* BeZn3S4 [P-43m]: LMBJ calculated widest gap near the Fermi level 4.299 eV, calculated gap between filled and empty levels 4.299 eV
* LaY2LuO6 [R3], Zr substituting for Y (site 1 of 2), 1 in 6: GGA-PBEsol calculated widest gap near the Fermi level 3.937 eV, calculated gap between filled and empty levels 0.000 eV
* Ge$_{3}$Si$_{10}$Sn$_{3}$ [Cm], As substituting for Ge (site 1 of 3), 1 in 6: HSE06 hybrid DFT calculated widest gap near the Fermi level 0.548 eV, calculated gap between filled and empty levels 0.000 eV
* NaCuClI [P3m1], S substituting for I, 1 in 9: GGA-PBEsol calculated widest gap near the Fermi level 1.585 eV, calculated gap between filled and empty levels 0.000 eV
* Sn2BiSb3Te8 [R3m], Si substituting for Sb (site 1 of 3), 8.33% Si: BEEF-vdW calculated widest gap near the Fermi level 0.304 eV, calculated gap between filled and empty levels 0.000 eV
* Ga$_{3}$InSe$_{3}$Te [P1]: HSE06+D3(BJ) calculated widest gap near the Fermi level 1.185 eV, calculated gap between filled and empty levels 1.185 eV
* potassium silver antimonide K$_{3}$Ag$_{3}$Sb$_{2}$ [R$\bar{3}$m]: HSE06 hybrid DFT calculated widest gap near the Fermi level 1.747 eV, calculated gap between filled and empty levels 1.747 eV
* lead cadmium tin selenide Pb$_{3}$CdSn$_{2}$Se$_{6}$ [P1], Bi substituting for Pb (site 1 of 3), 1 in 6: vdW-DF-cx calculated widest gap near the Fermi level 0.224 eV, calculated gap between filled and empty levels 0.000 eV
* ThZrTiO6 [Cm], neutral Ti-on-Th antisite, 36-atom cell: OFR2 calculated widest gap near the Fermi level 3.408 eV, calculated gap between filled and empty levels 3.408 eV
* strontium iodide SrI$_{4}$ [P$\bar{1}$], neutral native I interstitial, 30-atom cell: r2SCAN+D4 calculated widest gap near the Fermi level 0.596 eV, calculated gap between filled and empty levels 0.596 eV
* AsMgPSn [I2$_{1}$2$_{1}$2$_{1}$], In substituting for Mg, 1 in 10: AM05 calculated widest gap near the Fermi level 0.782 eV, calculated gap between filled and empty levels 0.000 eV
* InAl5P6 [C222], Si substituting for P (next to 3 Al and 1 In), 1 in 12: HSE06 hybrid DFT calculated widest gap near the Fermi level 1.421 eV, calculated gap between filled and empty levels 0.000 eV
* TiP2S6 [R3], neutral Li interstitial, 36-atom cell: r2SCANh calculated widest gap near the Fermi level 1.265 eV, net spin moment of the cell 1 μB, largest spin moment on one atom 0.310 μB
* As$_{3}$In$_{6}$P$_{2}$Sb [P$\bar{4}$m2], neutral vacant In site (site 2 of 3), 24-atom cell: HSE06 hybrid DFT calculated widest gap near the Fermi level 0.243 eV, calculated gap between filled and empty levels 0.000 eV
* Ga2Al5As7 [Imm2], neutral O interstitial, 28-atom cell: HISS calculated widest gap near the Fermi level 2.325 eV, calculated gap between filled and empty levels 2.325 eV
* lead oxide Pb$_{3}$O$_{4}$ [P4$_{2}$/mbc], Lu substituting for Pb (3-fold site), 1 in 12: HSE06 hybrid DFT calculated widest gap near the Fermi level 1.843 eV, calculated gap between filled and empty levels 0.000 eV [experiment: undoped Pb3O4 (red lead, P42/mbc): band gap = 2.14 eV]
* GeO$_{8}$Ti$_{3}$ [P2], neutral Ge-on-Ti antisite defect (site 1 of 3), 24-atom cell: HSE06 hybrid DFT calculated widest gap near the Fermi level 3.928 eV, calculated gap between filled and empty levels 3.928 eV
* Mg2AgO6I [R3], Cu substituting for Ag, 1 in 4: HSE12s+SOC calculated widest gap near the Fermi level 2.051 eV, calculated gap between filled and empty levels 1.752 eV
* In$_{2}$SeTe [P$\bar{6}$m2]: M06-2X (remark: doubtful) calculated widest gap near the Fermi level 2.741 eV, calculated gap between filled and empty levels 2.741 eV
* fergusonite YNbO4 [C2/c], Sb substituting for Y, 1 in 4: HSE06 hybrid DFT calculated widest gap near the Fermi level 3.544 eV, calculated gap between filled and empty levels 3.544 eV [experiment: undoped YNbO4 (monoclinic fergusonite, C2/c): band gap = 4.56 eV (powder, 300 K, diffuse reflectance)]
* Ag2TlAlS4 [I-4]: HSE06 hybrid DFT (remark: doubtful) calculated widest gap near the Fermi level 1.573 eV
* yttrium nickel iodide Y$_{6}$NiI$_{10}$ [P$\bar{1}$], Te substituting for I (site 2 of 5), 5% Te: HSE06 hybrid DFT calculated widest gap near the Fermi level 0.554 eV, calculated gap between filled and empty levels 0.554 eV, net spin moment of the cell 1 μB, largest spin moment on one atom 0.182 μB
* LiTiIrSi [F-43m], Ca substituting for Li, 1 in 16: HSE06 hybrid DFT calculated widest gap near the Fermi level 1.777 eV, calculated gap between filled and empty levels 0.000 eV
* O$_{5}$PV, 2D slab: MGGAC calculated widest gap near the Fermi level 2.210 eV, calculated gap between filled and empty levels 2.210 eV
* brownmillerite-type Al$_{2}$Ca$_{2}$O$_{5}$: PBEsol+D3(BJ) calculated widest gap near the Fermi level 3.667 eV, calculated gap between filled and empty levels 3.667 eV
* BaCuLaS$_{2}$Se [Cmcm], neutral Se-on-S antisite defect, 36-atom cell: optB88-vdW calculated widest gap near the Fermi level 1.291 eV, calculated gap between filled and empty levels 1.291 eV
* lead cadmium tin telluride Pb$_{3}$CdSn$_{3}$Te$_{7}$ [P1]: B1WC (remark: doubtful: the cell may not be fully relaxed) calculated widest gap near the Fermi level 0.776 eV, calculated gap between filled and empty levels 0.776 eV
* Al$_{2}$B$_{4}$N$_{3}$P$_{3}$ [C222], neutral vacant P site (next to 4 B), 48-atom cell: HSE06 hybrid DFT calculated widest gap near the Fermi level 0.232 eV, calculated gap between filled and empty levels 0.000 eV
* Ge$_{2}$Si$_{3}$ [I$\bar{4}$m2], As substituting for Si (site 2 of 3), 1 in 18: HSE06 hybrid DFT calculated widest gap near the Fermi level 0.819 eV, calculated gap between filled and empty levels 0.000 eV
* Cd$_{2}$S$_{3}$Se$_{3}$Zn$_{4}$ [P3m1], neutral native S interstitial, 48-atom cell: GGA-PBEsol calculated widest gap near the Fermi level 0.744 eV, calculated gap between filled and empty levels 0.744 eV
* Sn3PtS4Se4 [Pm], Sb substituting for Sn (next to 3 S and 3 Se), 1 in 6: BEEF-vdW calculated widest gap near the Fermi level 0.434 eV, calculated gap between filled and empty levels 0.000 eV
* cesium manganese iodide Cs$_{3}$MnI$_{5}$ [I4/mcm]: r2SCAN+rVV10 calculated widest gap near the Fermi level 3.217 eV, calculated gap between filled and empty levels 3.217 eV